First-principles data

Within PBEsol, AlZr₄HfN₆ (space group Pm) is found to have a theoretical band gap of 0.0 eV.

Within PBEsol, AlIn₂As₃ (space group P3m1) (-3.6% uniaxial strain along [11-20], other dimensions held) is found to have a theoretical band gap of 0.2 eV.

CdMnC₂O₆ (space group R3̄) (on the lattice of MnFeC2O6) was studied in PBEsol, where its theoretical band gap equals 1.4 eV.

Within PBEsol, ordered Mg₀.₂₅Cd₀.₇₅S (space group R3m) is found to have a theoretical band gap of 1.3 eV.

Within PBEsol, W3GeSi5 (space group Fmm2) (+4.5% biaxial strain in the (001) plane, other dimensions held) is found to have a theoretical band gap of 0.0 eV.

Within r2SCAN, Al₆GaN₇ (space group R3m) (-0.5% biaxial strain in the (0001) plane) is found to have a theoretical band gap of 3.4 eV.

Within LDA, ZrWSe₄ (space group P3m1) is found to have a theoretical band gap of 0.0 eV.

MgKCsSe₂ (space group P4̄m2) was studied in GW (G₀W₀@PBE), where its theoretical band gap equals 2.9 eV.

Si2VMo2N5 (space group R3m) (+1.5% uniaxial strain along [0001]) was studied in LDA, where its theoretical band gap equals 0.0 eV.

Ni₃Fe₂Mn (space group P2/m) was studied in LDA, where its theoretical band gap equals 0.0 eV.

Rb2SeCl3I3 (space group R3m) (at 2 GPa) was studied in HSE06@PBE, where its theoretical band gap equals 1.8 eV.

Within mBJ, zinc-blende SnC (space group F4̄3m) (at 8 GPa) is found to have a theoretical band gap of 1.4 eV.

ordered Hg₀.₂Cd₀.₈Te (space group I4̄) (on the lattice of HgZn4Te5) was studied in vdW-DF-cx, where its theoretical band gap equals 0.8 eV. In experiments on unstrained Hg0.2Cd0.8Te (alloy, F-43m), the band gap is 1.05 eV (300 K, optical transmission).

Within PBE, TiC (space group P6₃/mmc) (at 10 GPa) is found to have a theoretical band gap of 0.0 eV.

ordered Ni₂Ge₀.₅Si₀.₅ (space group P6̄m2) (on the lattice of Pt4GeSi) was studied in PBEsol, where its theoretical band gap equals 0.0 eV.

cubic PbHfO3 (space group Pm-3m) (at 4 GPa) was studied in HSE06@PBE, where its theoretical band gap equals 3.5 eV. Experiment gives PbHfO3 (perovskite, Pbam) at ambient pressure a band gap of 3.4 eV (optical measurement).

alpha-cristobalite SiO₂ (space group P4₁2₁2) was studied in PBEsol+D3(BJ), where its theoretical band gap equals 5.6 eV. Measurements on SiO2 (phase not stated) find a band gap of 9.0 eV (indirect).

ordered In₀.₇₅Ga₀.₂₅P (space group P4̄3m) (on the lattice of In3GaAs4) was studied in B3LYP, where its theoretical band gap equals 1.0 eV. In experiments on In0.75Ga0.25P (P63mc), the band gap is 1.6 eV (nanostructure, 10 K, photoluminescence assigned to band-to-band emission).

Within PBE, Cd3Sb2 (space group Pn-3m) is found to have a theoretical band gap of 0.0 eV.

A freestanding sheet of W₃Se₄ was studied in PW91, where its theoretical band gap equals 0.0 eV.

Within HSE06@PBE, SnMgO₂ (space group P2₁/m) is found to have a theoretical band gap of 2.7 eV.

Within GW (G₀W₀@PBE), CsCl-type KI is found to have a theoretical band gap of 5.3 eV. As measured, KI (rock salt, Fm-3m) has a band gap of 6.34 eV (mostly low-temperature values).

Within LDA, Zr₂HgCdS₆ (space group R32) (+0.8% biaxial strain in the (0001) plane) is found to have a theoretical band gap of 0.6 eV.

Within PBEsol, AlGa₂N₂As (space group P3m1) (+1.2% uniaxial strain along [11-20]) is found to have a theoretical band gap of 0.0 eV.

Within HSEsol, SnTiCs₄Cl₁₂ (space group P4/mmm) is found to have a theoretical band gap of 3.7 eV.

Within PBE+D3, SnPbCl₆ (space group R3) is found to have a theoretical band gap of 2.3 eV.

anti-CdCl2-type Cs₂O (+1% biaxial strain in the (0001) plane) was studied in HSE06, where its theoretical band gap equals 1.9 eV. Experimentally, unstrained Cs2O (R-3m) has a band gap of 2.0 eV (approximate).

NiCoHfSi₂ (space group I4̄m2) (+3.6% biaxial strain in the (110) plane) was studied in RPBE, where its theoretical band gap equals 0.0 eV.

A sheet of LiBiCl4 was studied in HSE06, where its theoretical band gap equals 3.9 eV.

Within r2SCAN, TiZrPb₂O₆ (space group R3m) is found to have a theoretical band gap of 3.0 eV.

Cr₃P (space group I4̄2m) (-2% biaxial strain in the (110) plane) was studied in PBE, where its theoretical band gap equals 0.0 eV.

BiPO₄ (space group Cmcm) (at 3 GPa) was studied in PW91, where its theoretical band gap equals 3.9 eV. Measurements on BiPO4 (phase not stated) at ambient pressure find a band gap of 3.85 eV.